Simulation summary

Na2MnGe2Se6 in I4/mcm
functional: r²SCAN+rVV10
remark: in its own antiferromagnetic order
net magnetic moment: 0.00 μB/atom

CdMoTeO6 in P-421m, on the r2SCAN+rVV10 structure
functional: DD-r²SCANH with spin-orbit coupling
calculated least direct gap: 5.12 eV
expt.: band gap = 3.59 eV (tetragonal)

antifluorite Mg2Ge
functional: DFT-r2SCAN
elastic constant C44: 49.3 GPa
elastic constant C66: 49.3 GPa
expt.: C44 = 47 GPa (single crystal, 298 K, adiabatic)

EuVO4 in I41/amd
functional: DFT-r2SCAN
cohesive energy: 6.02 eV per atom

mullite-type PbAlO(BO3)
functional: revPBE+D3
bulk modulus: 86 GPa

NbSe3 in P21/m
functional: vdW-DF-cx
isotropic shear modulus: 27.6 GPa
isotropic Young's modulus: 69.6 GPa
isotropic Poisson's ratio: 0.258
elastic constant C11: 59.5 GPa
elastic constant C12: 20.3 GPa
elastic constant C13: 30.0 GPa
expt.: Young's modulus = 250 GPa (298 K, along chain axis, vibrating reed)

pyrite-type PtAs2, with r2SCAN cell and atomic positions
functional: r²SCANh
calculated band gap: 0.69 eV
expt.: band gap = 0.8 eV (polycrystal, thermal gap, approximate, sintered sample, from 700-1000 K data, resistivity vs temperature)

Zr2SnC MAX phase
functional: DFT-HSE06
volume: 17.9 Å³/atom

rock salt KF, with r2SCAN cell and atomic positions
functional: r²SCANh
calculated least direct gap: 7.90 eV
expt.: band gap = 11.0 eV (rock-salt, approximate)

1T-VSe2
functional: MS2
spin moment of V: 1.24 μB

Pb5(PO4)3Cl in P63/m
functional: DFT-PBEsol
lattice constant a: 9.990 Å
lattice constant c: 7.276 Å
expt.: a = 9.97, c = 7.32 Å (apatite)

trigonal Se in P3221
functional: r²SCANh
calculated band gap: 2.01 eV
expt.: band gap = 1.79 eV (hexagonal (grey, metallic), 300 K)

PbFeO(BO3) in Pnma
functional: DFT (LDA)
volume: 10.6 Å³/atom
expt.: volume = 12.39 Å³/atom (293 K, diffraction)

CdSb in Pbca
functional: r²SCANh
bulk modulus: 47 GPa

Na2O2 in P-62m
functional: DFT-r2SCAN
cohesive energy: 3.16 eV per atom

delafossite CuAlO2 in R-3m
functional: r²SCAN+rVV10
volume: 9.8 Å³/atom
expt.: volume = 10.04 Å³/atom (diffraction)

thenardite-type Ag2SO4
functional: BEEF-vdW, with its ensemble's spread
formation energy: -0.87 eV/atom
expt.: formation enthalpy = -170.5 kcal/mol (II, 298 K)

HfB2O5 in P21/c
functional: DFT-r2SCAN
formation energy: -3.04 eV/atom

NdTe2 in P4/nmm
functional: vdW-DF2
volume: 34.5 Å³/atom
expt.: volume = 29.30 Å³/atom (diffraction)

BaMnO3 in P63mc
functional: rev-vdW-DF2
volume: 13.4 Å³/atom
expt.: BaMnO3 (P63/mmc): volume = 13.03 Å³/atom (diffraction)

zinc blende GaP
functional: MACE-MPA-0 (a learned potential that was trained on PBE), at its own relaxed structure and not DFT's
volume: 20.9 Å³/atom
expt.: volume = 20.24 Å³/atom (diffraction)

YNiC2 in Amm2
functional: LAK
volume: 12.5 Å³/atom

Ag2Nb(S2)(P2S6) in Pnma
functional: DFT-PBEsol
formation energy: -0.41 eV/atom

ReCl3 in R-3m
functional: PET-MAD (a learned potential that was trained on r²SCAN), at its own relaxed structure and not DFT's
formation energy: -0.86 eV/atom
expt.: formation enthalpy = -264 kJ/mol (298 K)

orthorhombic I in Cmce
functional: r²SCAN+D4
lattice constant a: 7.514 Å
lattice constant b: 4.586 Å
lattice constant c: 9.795 Å
expt.: a = 7.258, b = 4.783, c = 9.824 Å (293 K, selected crystallographic value, on the paper's own axes)

MnBr2 in P-3m1
functional: PBE+D3
remark: D3 may have made this false
volume: 26.0 Å³/atom

Ca2Ge in Pnma, on the r2SCAN structure
functional: HISS
calculated band gap: 0.89 eV

marcasite-type FeSe2
functional: HSEsol
volume: 15.9 Å³/atom
expt.: volume = 16.52 Å³/atom (198 K, diffraction)

ordered In0.5Al0.5P in I-42d
functional: DFT-PBE
formation energy: -0.44 eV/atom

rhombohedral Sb2Te3 in R-3m
functional: PBE+D3
bulk modulus: 39 GPa
expt.: bulk modulus = 44.8 GPa (single crystal)

CeOs4P12 in Im-3
functional: DFT (LDA)
lattice constant a: 8.009 Å
expt.: a = 8.063 Å (X-ray diffraction)

sylvite (KCl)
functional: DFT-r2SCAN
electronic permittivity: 2.25
expt.: electronic permittivity = 2.13 (NaCl structure, square of refractive index)